CsRbAuP (Amm2), Ge substituting for P (6-fold site), 1 in 8
functional: DD-RSH-CAM
calculated widest gap near the Fermi level: 1.345 eV
calculated gap between filled and empty levels: 1.345 eV
net spin moment of the cell: 1 μB
largest spin moment on one atom: 0.263 μB

Ir$_{2}$AlGaO$_{8}$ (Imm2)
functional: TM
remark: doubtful: it includes the strain energy of another functional's geometry
energy of mixing from IrGaO4 and IrAlO4 in the I41md structure: 2.663 meV/atom

La$_{6}$GeTe$_{5}$ (C2/m)
functional: PBEsol
volume: 32.2 Å³/atom

Li$_{5}$PS$_{4}$Cl$_{2}$ (Amm2), point defect Bi$_{\mathrm{S}}$ (4-fold site), dopant: Bi, 25%
functional: r2SCAN
calculated widest gap near the Fermi level: 0.554 eV
calculated gap between filled and empty levels: 0.000 eV

Ca$_{3}$CoIn$_{3}$Sn$_{2}$ (P$\bar{6}$2m), point defect V$_{\mathrm{Ca}}$[0], 27-atom cell, chemical potentials of the pure elements
functional: r2SCAN
formation energy: 1.68 eV

Fe4Pt2Pd3 (C2/m), (100) surface, 12.0 Å film
functional: HSE06
work function: 4.29 eV

ZrTi$_{2}$Mn (P4/mmm)
functional: PBEsol
elastic constant C13: 90.94 GPa
elastic constant C33: 161.9 GPa
elastic constant C44: 20.41 GPa
Poisson's ratio (Hill average): 0.373
longitudinal speed of sound in a polycrystal: 5.328 km/s
transverse speed of sound in a polycrystal: 2.396 km/s

Hf$_{3}$Zr$_{2}$S$_{9}$Te (Cm), ultrathin sheet, 1-layer
functional: rev-vdW-DF2
remark: doubtful: it includes the strain energy of another functional's geometry
formation energy: -1.61 eV/atom

InGa$_{4}$P$_{4}$Sb (Imm2)
functional: r2SCAN
volume: 22.7 Å³/atom

Mn5Si3-type Y$_{5}$Si$_{3}$, point defect Be$_{\mathrm{Si}}$, substituted fraction x = 1/18
functional: r²SCAN+SOC
substitution energy: 2.57 eV

Pb$_{7}$S$_{3}$Se$_{4}$ (Cm), point defect Te$_{\mathrm{Se}}$ (site 1 of 4), substituted fraction x = 1/12
functional: SG4
remark: doubtful: it includes the strain energy of another functional's geometry
substitution energy: 0.48 eV

Y$_{2}$GeO$_{5}$ (yttrium oxyorthogermanate) (C2/c)
functional: DD-r²SCANH
calculated widest gap near the Fermi level: 7.277 eV
calculated gap between filled and empty levels: 7.277 eV

Ba$_{2}$CaPd$_{3}$O$_{6}$ (Fmmm)
functional: HSE06
lattice constant a: 8.765 Å
lattice constant b: 11.49 Å
lattice constant c: 15.02 Å
lab value: a = 8.717, b = 11.47, c = 14.933 Å (diffraction, on the paper's own axes)

Au$_{4}$ZnGe (Fddd)
functional: HSEsol
density of states within about 0.4 eV of the Fermi level: 0.307 states/eV per atom

Sr$_{2}$Rh$_{3}$PdGe$_{4}$ (P$\bar{4}$m2), point defect V$_{\mathrm{Ge}}$[0] (site 2 of 3), periodic cell with 30 atoms
functional: r2SCAN
mean outward shift of the defect site's first shell of neighbours: 0.009 Å
largest shift of a host atom: 0.078 Å

Y$_{2}$Pt$_{9}$Sb (P4/mmm), point defect Zr$_{\mathrm{Y}}$, substituted fraction x = 1/4
functional: HSE06
remark: doubtful: it includes the strain energy of another functional's geometry
substitution energy: -0.35 eV

Ba$_{4}$Sr$_{8}$Mg$_{3}$In (I4mm)
functional: HSE06
calculated band gap: 0.00 eV

KRhTe2 (R3m), (11-20) surface, 6.1 Å film
functional: HSE06
electron affinity: 3.25 eV

NiCu (10$\bar{1}$1) (R$\bar{3}$m), 8.5 Å slab
functional: r²SCAN+rVV10
density of states within about 0.2 eV of the Fermi level: 0.749 states/eV per atom
spin polarisation near the Fermi level: -56.47 %
largest spin moment on one atom: 0.853 μB

Y6ZnSe5 (C2/m), (010) surface, 12.1 Å film
functional: vdW-DF2
remark: doubtful: it includes the strain energy of another functional's geometry
surface energy: 0.77 J/m2

YAu2Al2 (I4/mmm)
functional: SCAN+rVV10
density of states within about 0.4 eV of the Fermi level: 0.456 states/eV per atom

Sr$_{3}$Pd$_{7}$Al$_{2}$ (C2/m), point defect V$_{\mathrm{Sr}}$[0] (16-fold site), periodic cell with 36 atoms
functional: r2SCAN
mean outward shift of the defect site's first shell of neighbours: -0.069 Å
largest shift of a host atom: 0.798 Å

Rh$_{6}$Mg$_{4}$InGa (I4/mmm)
functional: HSEsol
calculated band gap: 0.00 eV

FrRbMnF$_{6}$ (110) (F$\bar{4}$3m), 6.3 Å slab
functional: HSE06
net magnetic moment: 0.33 μB/atom